{"formula": "ordered Na0.5Li0.5N", "sg": "Pnma, No. 62", "xc": "r2SCAN, quasi-harmonic to first order", "r²SCAN orientation-averaged coefficient of linear thermal expansion at room temperature [×10⁻⁶ K⁻¹]": 29.8, "thermodynamic Gruneisen parameter γ_th at room temperature from the r2SCAN meta-GGA": 1.44, "α_V B_T (300 K, r²SCAN) [MPa/K]": 4.19}
{"formula": "LiBiSe2", "sg": "P-3m1", "xc": "r2SCAN+rVV10, quasi-harmonic to first order", "r²SCAN orientation-averaged coefficient of linear thermal expansion at room temperature [×10⁻⁶ K⁻¹]": 29.4, "thermodynamic Gruneisen parameter γ_th at room temperature from the r2SCAN meta-GGA": 2.11, "α_V B_T (300 K, r²SCAN) [MPa/K]": 3.48}
{"formula": "Pd3EuSe4", "sg": "Pm-3n, No. 223", "xc": "r2SCAN, quasi-harmonic to first order", "r²SCAN orientation-averaged coefficient of linear thermal expansion at room temperature [×10⁻⁶ K⁻¹]": 8.7, "average linear thermal expansion coefficient from 300 to 1000 K calculated with r2SCAN [×10⁻⁶ K⁻¹]": 9.2, "thermodynamic Gruneisen parameter γ_th at room temperature from the r2SCAN meta-GGA": 1.24, "α_V B_T (300 K, r²SCAN) [MPa/K]": 2.29}
{"formula": "zinc-blende Ge0.5Si0.5", "xc": "r2SCAN, quasi-harmonic to first order", "r²SCAN orientation-averaged coefficient of linear thermal expansion at room temperature [×10⁻⁶ K⁻¹]": 4.5, "average linear thermal expansion coefficient from 300 to 1000 K calculated with r2SCAN [×10⁻⁶ K⁻¹]": 5.4, "thermodynamic Gruneisen parameter γ_th at room temperature from the r2SCAN meta-GGA": 0.68, "α_V B_T (300 K, r²SCAN) [MPa/K]": 1.13}
{"formula": "NiLaC", "sg": "P4_2/mmc, No. 131", "xc": "r2SCAN, quasi-harmonic to first order", "r²SCAN orientation-averaged coefficient of linear thermal expansion at room temperature [×10⁻⁶ K⁻¹]": 6.0, "average linear thermal expansion coefficient from 300 to 1000 K calculated with r2SCAN [×10⁻⁶ K⁻¹]": 7.0, "thermodynamic Gruneisen parameter γ_th at room temperature from the r2SCAN meta-GGA": 1.07, "α_V B_T (300 K, r²SCAN) [MPa/K]": 2.15}
{"formula": "WCaN2", "sg": "P6_3/mmc, No. 194", "xc": "r2SCAN, quasi-harmonic to first order", "r²SCAN orientation-averaged coefficient of linear thermal expansion at room temperature [×10⁻⁶ K⁻¹]": 5.1, "average linear thermal expansion coefficient from 300 to 1000 K calculated with r2SCAN [×10⁻⁶ K⁻¹]": 6.4, "thermodynamic Gruneisen parameter γ_th at room temperature from the r2SCAN meta-GGA": 1.42, "α_V B_T (300 K, r²SCAN) [MPa/K]": 3.75}
{"formula": "TmLa3", "sg": "Pm-3m, No. 221", "xc": "r2SCAN, quasi-harmonic to first order", "r²SCAN orientation-averaged coefficient of linear thermal expansion at room temperature [×10⁻⁶ K⁻¹]": 7.3, "average linear thermal expansion coefficient from 300 to 1000 K calculated with r2SCAN [×10⁻⁶ K⁻¹]": 8.0, "thermodynamic Gruneisen parameter γ_th at room temperature from the r2SCAN meta-GGA": 0.51, "α_V B_T (300 K, r²SCAN) [MPa/K]": 0.61}
{"formula": "Bi4Au3Lu3", "sg": "I-43d, No. 220", "xc": "r2SCAN, quasi-harmonic to first order", "r²SCAN orientation-averaged coefficient of linear thermal expansion at room temperature [×10⁻⁶ K⁻¹]": 15.3, "average linear thermal expansion coefficient from 300 to 1000 K calculated with r2SCAN [×10⁻⁶ K⁻¹]": 15.5, "thermodynamic Gruneisen parameter γ_th at room temperature from the r2SCAN meta-GGA": 2.23, "α_V B_T (300 K, r²SCAN) [MPa/K]": 3.62}
{"formula": "MoLu2O6", "sg": "P2/c, No. 13", "xc": "r2SCAN, quasi-harmonic to first order", "r²SCAN orientation-averaged coefficient of linear thermal expansion at room temperature [×10⁻⁶ K⁻¹]": 7.7, "average linear thermal expansion coefficient from 300 to 1000 K calculated with r2SCAN [×10⁻⁶ K⁻¹]": 8.9, "thermodynamic Gruneisen parameter γ_th at room temperature from the r2SCAN meta-GGA": 1.47, "α_V B_T (300 K, r²SCAN) [MPa/K]": 3.89}
{"formula": "Au3Ac3As4", "sg": "I-43d, No. 220", "xc": "r2SCAN, quasi-harmonic to first order", "r²SCAN orientation-averaged coefficient of linear thermal expansion at room temperature [×10⁻⁶ K⁻¹]": 16.9, "average linear thermal expansion coefficient from 300 to 1000 K calculated with r2SCAN [×10⁻⁶ K⁻¹]": 17.1, "thermodynamic Gruneisen parameter γ_th at room temperature from the r2SCAN meta-GGA": 2.46, "α_V B_T (300 K, r²SCAN) [MPa/K]": 3.88}
{"formula": "TiBe6Ge2O12", "sg": "P-1, No. 2", "xc": "r2SCAN, quasi-harmonic to first order", "r²SCAN orientation-averaged coefficient of linear thermal expansion at room temperature [×10⁻⁶ K⁻¹]": 2.9, "average linear thermal expansion coefficient from 300 to 1000 K calculated with r2SCAN [×10⁻⁶ K⁻¹]": 5.4, "thermodynamic Gruneisen parameter γ_th at room temperature from the r2SCAN meta-GGA": 0.54, "α_V B_T (300 K, r²SCAN) [MPa/K]": 1.39}
{"formula": "Cs2NaFeF6", "sg": "Fm-3m", "xc": "r2SCAN, quasi-harmonic to first order", "r²SCAN orientation-averaged coefficient of linear thermal expansion at room temperature [×10⁻⁶ K⁻¹]": 30.5, "thermodynamic Gruneisen parameter γ_th at room temperature from the r2SCAN meta-GGA": 1.65, "α_V B_T (300 K, r²SCAN) [MPa/K]": 3.69}
{"formula": "β-MoSi2", "sg": "P6222", "xc": "r2SCAN, quasi-harmonic to first order", "r²SCAN orientation-averaged coefficient of linear thermal expansion at room temperature [×10⁻⁶ K⁻¹]": 7.2, "average linear thermal expansion coefficient from 300 to 1000 K calculated with r2SCAN [×10⁻⁶ K⁻¹]": 8.1, "thermodynamic Gruneisen parameter γ_th at room temperature from the r2SCAN meta-GGA": 1.79, "α_V B_T (300 K, r²SCAN) [MPa/K]": 4.68, "experimental value": "MoSi2 (tetragonal C11, I4/mmm): linear thermal expansion coefficient = 8.4 10⁻⁶/K"}
{"formula": "Dy5Mg24", "sg": "I-43m", "xc": "r2SCAN, quasi-harmonic to first order", "r²SCAN orientation-averaged coefficient of linear thermal expansion at room temperature [×10⁻⁶ K⁻¹]": 17.7, "average linear thermal expansion coefficient from 300 to 1000 K calculated with r2SCAN [×10⁻⁶ K⁻¹]": 18.7, "thermodynamic Gruneisen parameter γ_th at room temperature from the r2SCAN meta-GGA": 1.34, "α_V B_T (300 K, r²SCAN) [MPa/K]": 2.17}
{"formula": "Ga12MnY4", "sg": "Im-3m, No. 229", "xc": "r2SCAN, quasi-harmonic to first order", "r²SCAN orientation-averaged coefficient of linear thermal expansion at room temperature [×10⁻⁶ K⁻¹]": 16.5, "average linear thermal expansion coefficient from 300 to 1000 K calculated with r2SCAN [×10⁻⁶ K⁻¹]": 17.1, "thermodynamic Gruneisen parameter γ_th at room temperature from the r2SCAN meta-GGA": 1.80, "α_V B_T (300 K, r²SCAN) [MPa/K]": 3.87}
{"formula": "Sc2GeO5", "sg": "C2/c, No. 15", "xc": "r2SCAN, quasi-harmonic to first order", "r²SCAN orientation-averaged coefficient of linear thermal expansion at room temperature [×10⁻⁶ K⁻¹]": 4.1, "average linear thermal expansion coefficient from 300 to 1000 K calculated with r2SCAN [×10⁻⁶ K⁻¹]": 5.5, "thermodynamic Gruneisen parameter γ_th at room temperature from the r2SCAN meta-GGA": 0.77, "α_V B_T (300 K, r²SCAN) [MPa/K]": 1.84}
{"formula": "AlB2-type MnB2", "xc": "r2SCAN, quasi-harmonic to first order", "r²SCAN orientation-averaged coefficient of linear thermal expansion at room temperature [×10⁻⁶ K⁻¹]": 8.2, "average linear thermal expansion coefficient from 300 to 1000 K calculated with r2SCAN [×10⁻⁶ K⁻¹]": 10.3, "thermodynamic Gruneisen parameter γ_th at room temperature from the r2SCAN meta-GGA": 1.30, "α_V B_T (300 K, r²SCAN) [MPa/K]": 4.37, "experimental value": "linear thermal expansion coefficient = 5.1 10⁻⁶/K (in the basal plane, 300 K, high-temperature X-ray powder diffraction)"}
{"formula": "YAgO2", "sg": "R-3m", "xc": "r2SCAN, quasi-harmonic to first order", "r²SCAN orientation-averaged coefficient of linear thermal expansion at room temperature [×10⁻⁶ K⁻¹]": 3.5, "average linear thermal expansion coefficient from 300 to 1000 K calculated with r2SCAN [×10⁻⁶ K⁻¹]": 4.7, "thermodynamic Gruneisen parameter γ_th at room temperature from the r2SCAN meta-GGA": 0.56, "α_V B_T (300 K, r²SCAN) [MPa/K]": 1.17}
{"formula": "ZrTi4C5", "sg": "R-3m", "xc": "r2SCAN, quasi-harmonic to first order", "r²SCAN orientation-averaged coefficient of linear thermal expansion at room temperature [×10⁻⁶ K⁻¹]": 6.4, "average linear thermal expansion coefficient from 300 to 1000 K calculated with r2SCAN [×10⁻⁶ K⁻¹]": 7.9, "thermodynamic Gruneisen parameter γ_th at room temperature from the r2SCAN meta-GGA": 1.73, "α_V B_T (300 K, r²SCAN) [MPa/K]": 4.73}
{"formula": "NaSrBi", "sg": "P-62m", "xc": "r2SCAN, quasi-harmonic to first order", "r²SCAN orientation-averaged coefficient of linear thermal expansion at room temperature [×10⁻⁶ K⁻¹]": 19.8, "thermodynamic Gruneisen parameter γ_th at room temperature from the r2SCAN meta-GGA": 1.37, "α_V B_T (300 K, r²SCAN) [MPa/K]": 1.64}
{"formula": "CoMnB2", "sg": "Pmn2_1, No. 31", "xc": "r2SCAN, quasi-harmonic to first order", "r²SCAN orientation-averaged coefficient of linear thermal expansion at room temperature [×10⁻⁶ K⁻¹]": 8.6, "average linear thermal expansion coefficient from 300 to 1000 K calculated with r2SCAN [×10⁻⁶ K⁻¹]": 10.6, "thermodynamic Gruneisen parameter γ_th at room temperature from the r2SCAN meta-GGA": 1.65, "α_V B_T (300 K, r²SCAN) [MPa/K]": 6.22}
{"formula": "Al3Re4", "sg": "I4/mmm, No. 139", "xc": "r2SCAN, quasi-harmonic to first order", "r²SCAN orientation-averaged coefficient of linear thermal expansion at room temperature [×10⁻⁶ K⁻¹]": 6.0, "average linear thermal expansion coefficient from 300 to 1000 K calculated with r2SCAN [×10⁻⁶ K⁻¹]": 6.5, "thermodynamic Gruneisen parameter γ_th at room temperature from the r2SCAN meta-GGA": 1.67, "α_V B_T (300 K, r²SCAN) [MPa/K]": 4.39}
{"formula": "SeO2", "sg": "P42/mbc", "xc": "r2SCAN+rVV10, quasi-harmonic to first order", "r²SCAN orientation-averaged coefficient of linear thermal expansion at room temperature [×10⁻⁶ K⁻¹]": 26.8, "thermodynamic Gruneisen parameter γ_th at room temperature from the r2SCAN meta-GGA": 1.00, "α_V B_T (300 K, r²SCAN) [MPa/K]": 2.15}
{"formula": "Pd5Ru7As36", "sg": "P-3, No. 147", "xc": "r2SCAN, quasi-harmonic to first order", "r²SCAN orientation-averaged coefficient of linear thermal expansion at room temperature [×10⁻⁶ K⁻¹]": 7.7, "average linear thermal expansion coefficient from 300 to 1000 K calculated with r2SCAN [×10⁻⁶ K⁻¹]": 8.2, "thermodynamic Gruneisen parameter γ_th at room temperature from the r2SCAN meta-GGA": 1.38, "α_V B_T (300 K, r²SCAN) [MPa/K]": 2.73}